Calculated properties

formula & symmetry & system & functional & remark & result & lab value \\
\hline
Cs2BaSnI6 & P4/m & +0.5% biaxial strain in the (001) plane & PET-MAD-S 1.6 (machine-learned potential) & - & volume 52.1 Å³/atom & - \\
Cl1 O8 Pb2 Se2 V1 & #4 & 6 GPa & DFT (r2SCAN) & - & average electron effective mass 1.84 m₀ & - \\
Ga2 O5 Zn2 & #194 & at the lattice parameters of Zn₂In₂O₅ & revPBE & - & average electron effective mass 0.12 m₀ & - \\
Zr2TiN3 & P2/m & - & DFT-PBEsol & - & mean density of states in a window of roughly ±0.4 eV centred on E_F 0.374 states/eV per atom; E − E(P21/m ordering) 11.51 meV/atom & - \\
Br1 Na2 P1 Pb1 & #65 & - & PW91 & doubtful: it includes the strain energy of another functional's geometry & formation energy per atom -0.50 eV/atom & - \\
In1 O3 Sc1 & #167 & - & SevenNet-l3i5 (machine-learned potential) & - & G_H 52.00 GPa; polycrystalline Young's modulus (Hill) 137.8 GPa; c11 247.9 GPa; c12 163.1 GPa; c13 73.43 GPa; c33 151.4 GPa & - \\
LaCuOSe (lanthanum copper oxyselenide) & #129 & (110) plane strained biaxially by -2% & MACE-MPA-0 (machine-learned potential) & - & volume 18.0 Å³/atom & unstrained LaCuOSe (P4/nmm): volume 18.19 Å³/atom (diffraction) \\
C3 Ge2 Sn1 & #44 & at the lattice parameters of SnSi₂C₃ & DFT-PBEsol & - & static k value 11.1 & - \\
cubic lanthanum aluminate & - & - & GW (G₀W₀@PBE) & - & calculated minimum direct energy gap 4.990 eV & LaAlO3 (perovskite, R-3c): band gap 5.6 eV \\
h-BN & P63/mmc & -2.4% uniaxial strain along [1-100], other dimensions held & DFT (LDA) & - & E_strain 14.76 meV/atom; σ_uniaxial (tensile > 0) -22.80 GPa & - \\
diamond cubic Si & Fd-3m & - & hybrid DFT (HSE06) & - & calculated electronic band gap 1.19 eV & band gap 1.1 eV (bulk) \\
NaCl-type lithium iodide & - & (001) plane strained biaxially by -2% & DFT-PBEsol & - & calculated electronic band gap 4.24 eV & unstrained LiI (rock salt, Fm-3m): band gap 6.1 eV (mostly low-temperature values) \\
Ag3 Cu3 Sn2 & #6 & uniaxial strain ∥ [001]: -1% & PET-OMat-S (machine-learned potential) & - & volume 17.0 Å³/atom & - \\
As1 Be1 Li1 & #129 & uniaxial strain ∥ [100]: -2% & DFT (LDA) & - & cell parameter along the c axis 6.096 Å; calculated density 3.726 g/cm3; mean NN distance 2.382 Å; minimum distance from As to its nearest neighbors 2.276 Å; longest As bond length in the first coordination shell 2.303 Å; ⟨ε_⊥⟩ 0.228 % & unstrained As1 Be1 Li1 (P4/nmm): a = 3.749, c = 6.219 Å (X-ray diffraction); unstrained As1 Be1 Li1 (ZrSiS type, P4/nmm): density 3.41 g/cm³ (single crystal) \\
ordered Sc₀.₅Ga₀.₅N & #164 & - & DFT (LDA) & - & calculated minimum direct energy gap 0.875 eV & - \\
O6 Sr2 Ti1 Zr1 & #123 & - & DFT-PBEsol & - & volume 13.0 Å³/atom & - \\
Cr1 N2 Ta1 & #166 & - & DFT-PBEsol & - & net spin moment 0.43 μB per atom & - \\
Co16 Ge1 Si6 V6 & #225 & - & DFT-PBE & - & formation energy per atom -0.38 eV/atom & - \\
CeO2 & I41/amd & - & DFT (LDA) & - & static k value 19.7 & CeO2 (Fm-3m): static permittivity 21.2 \\
Ni3Ag3Sn2 & Pmm2 & on the lattice of Ni3Pd3Sn2 & DFT-PBEsol & - & mean NN distance 2.608 Å; average distance from the Ag site to its 12 nearest neighbors 2.732 Å & - \\
Ge1 O6 Ti2 & #21 & - & DFT (LDA) & doubtful & harmonic average of the effective mass of holes over crystal directions 2.241 m₀ & - \\
Lu (lutetium) & #194 & - & r2SCAN+SOC & - & mean density of states in a window of roughly ±0.2 eV centred on E_F 1.682 states/eV per atom & - \\
melilite-type Sr₂MnSi₂O₇ & - & - & DFT (r2SCAN) & - & net spin moment 0.00 μB per atom & - \\
F2 P2 Pt1 Rh1 & #156 & 1.5 GPa & r2SCAN+rVV10 & - & mean density of states in a window of roughly ±0.2 eV centred on E_F 0.353 states/eV per atom & - \\
RuNi3Si4 & Pm & - & DFT (r2SCAN) & - & mean density of states in a window of roughly ±0.2 eV centred on E_F 0.198 states/eV per atom & - \\
cubic barium titanate & - & - & DFT (LDA) & - & volume 12.3 Å³/atom & volume 12.89 Å³/atom (diffraction) \\
O3 Pb1 Rb2 & #36 & (001) plane strained biaxially by -1% & DFT-PBE & - & E_strain 1.180 meV/atom; mean in-plane stress (negative in compression) -0.803 GPa & - \\
SnTaS2Te2 & - & sheet & PBEsol+SOC & - & mean density of states in a window of roughly ±0.2 eV centred on E_F 0.328 states/eV per atom & - \\
Co3 Fe3 S8 & #166 & (0001) plane strained biaxially by +1.5% & DFT-PBE & - & calculated electronic band gap 0.00 eV & - \\
Al2 Mg1 O6 Sn1 & #155 & 8 GPa & DFT (r2SCAN) & - & harmonic average of the effective mass of holes over crystal directions 0.763 m₀ & - \\
pyrargyrite (Ag3SbS3) & R3c & at 2 GPa & DFT-PBE & - & volume 22.1 Å³/atom & Ag3SbS3 (R3c) at ambient pressure: volume 21.91 Å³/atom (diffraction) \\
GeSe (germanium selenide) & - & ultrathin sheet & DFT (r2SCAN) & doubtful: it relaxed to a cell whose proportions differ from the given one's by over 8% & average electron effective mass 0.29 m₀ & - \\